DFT results

## rhombohedral bismuth(11$\bar{2}$0) surface, 6.9 Å film
DFT (PBE) results
electron affinity: 4.3 eV

## Si$_{4}$C$_{3}$Ge (P$\bar{4}$m2, no. 115), neutral germanium-site vacancy, 32-atom cell
DFT (PBEsol) results
density of states within about 0.4 eV of the Fermi energy: 0.151 states/eV per atom

## CuZnS$_{2}$(0 1 0) surface (Pmc2$_{1}$, no. 26), 13.0 Å film
DFT (PBE) results
density of states within about 0.2 eV of the Fermi energy: 0.729 states/eV per atom

## CaCl2 (Fm-3m), (111) surface, 11.5 Å film
PET-OMAD-S (machine-learned potential) results
surface energy σ: 0.2 J/m^2

## GeCN$_{2}$O (Cc, no. 9)
PBE+D3(BJ) results
E$_{form}$: -0.2 eV/atom

## zirconium silicon telluride (ZrSiTe) (P4/nmm, no. 129), neutral silicon on the tellurium site, 24-atom cell, from the pure elements
optB88-vdW results
remark: doubtful: it includes the strain energy of another functional's geometry
defect formation energy: 1.0 eV

## L12 Fe$_{3}$Ni(1 1 1) surface, 8.0 Å film
EAM (force field) results
surface energy σ: 1.4 J/m^2

## Zr$_{2}$Ag, (001)-cut slab, about 12 Å thick, with Hf for the outermost Zr
WC results
WF: 3.4 eV

## Heusler MnCo$_{2}$Si
r²SCAN+rVV10 results
computed bandgap: 0.0 eV
experiment: band gap 0 eV (full-Heusler, metallic, no gap)

## ordered RuP$_{0.5}$As$_{0.5}$(0 1 0) surface (Pmn2$_{1}$, no. 31), 11.2 Å film
SevenNet-0 (machine-learned potential) results
surface energy σ: 1.1 J/m^2

## TaC (F-43m)
DFT (PBEsol) results
unit-cell parameter a: 4.795 Å
density ρ: 11.63 g/cc
mean nearest-neighbour distance: 2.076 Å
mean bond length at the Ta site for 4-fold coordination: 2.076 Å
experiment: TaC (Fm-3m): density 14.3 g/cm³ (298 K)

## ordered MoSe$_{1.5}$Te$_{0.5}$ (P3m1, no. 156)
HSE06@PBE results
computed widest band gap in the vicinity of the Fermi level: 1.042 eV
computed gap between the highest occupied and lowest unoccupied levels: 1.042 eV
experiment: MoSe1.5Te0.5 (alloy, P63/mmc): optical gap 1.42 eV (1 layer, photoluminescence peak)